MACE-MPA-0 (machine-learned potential) run on Ti3Ir3GeSi2 in P-6 finished: c44 = 105.0 GPa
PBEsol run on CoNi₂Cu₂ intermetallic in R3̄m, no. 166, under biaxial strain of -0.5% in the (0001) plane finished: calculated energy gap = 0.00 eV
PBE run on MnB₁₂C₂ in Imma, no. 74 finished: calculated Eg sampled on the k-grid (possibly larger than the full-zone gap, set to 0 when less than 0.1 eV) = 1.16 eV
MACE-MPA-0+D3(BJ) (machine-learned potential) run on TiSiO₄ in F4̄3m, no. 216 finished: bulk modulus = 106 GPa
PBE+D3(BJ) run on tin oxide (SnO) in Pmn2₁, no. 31, [001]–[100] shear strain: +1.5% finished: elastic strain energy = 0.314 meV per atom, shear stress σs = 0.357 GPa
HSE06 run on trigonal GeSb₄Te₇ (remark: doubtful: the step to a band edge, which was taken from another method's bands, may not hold here) finished: calculated energy gap = 0.37 eV [observed: GeSb4Te7 (amorphous): optical gap 0.5 eV (film, optical transmission)]
r²SCAN run on Ti₃Mo₃Co₇ intermetallic in R3m, no. 160, under biaxial strain of +1.5% in the (112̄0) plane finished: lattice constant a = 4.743 Å, cell parameter along the c axis = 25.78 Å, volumetric mass density = 8.480 g/cm^3, mean nearest-neighbor separation = 2.461 Å, distance from titanium to the closest atom in its first coordination shell = 2.536 Å, longest Ti bond length in the first coordination shell = 2.918 Å
PBE+D2 run on MnPd2Li in Fm-3m, on the lattice of MnPd2Sb finished: electronic DOS in a window of about ±0.2 eV centered on the Fermi energy = 0.297 states/eV per atom, spin polarization ratio near the Fermi energy = -10.86 %, maximum local spin moment = 4.096 Bohr magnetons
PBE run on InSbTe₂ in I4/mcm, no. 140 (remark: doubtful: it includes the strain energy of another functional's geometry) finished: ΔEf = -0.02 eV/atom
PBEsol run on 10H-SiC in P3m1, no. 156, uniaxial [0001] strain of -3.6% finished: atomic volume = 10.1 A^3/atom [observed: unstrained SiC (P3m1): volume 10.34 Å³/atom (diffraction)]
PBE0 run on magnesium zinc oxide (MgZnO₂) in R3̄m, no. 166, +3% [112̄0] uniaxial strain, lateral dimensions fixed finished: calculated Eg^dir = 4.605 eV [observed: MgZnO2 (alloy, P63mc): band gap 4.5 eV (film)]
PBEsol run on Ir₅Ge₂Si₃ in P4/mmm, no. 123 finished: atomic volume = 13.7 A^3/atom
PBE run on GeSiO4 in C2, +2.4% uniaxial strain along [100] finished: me* = 0.65 m_0
PBEsol run on Na3MoI6 in Fm-3m, at 15 GPa finished: electronic DOS in a window of about ±0.2 eV centered on the Fermi energy = 0.600 states/eV per atom
SevenNet-0 (machine-learned potential) run on yttrium aluminum oxide (YAl₃O₆) in R3, no. 146 finished: atomic volume = 9.9 A^3/atom
SevenNet-0 (machine-learned potential) run on lithium indium tin oxide (LiInSn₂O₆) in R3, no. 146 finished: ΔEf = -1.72 eV/atom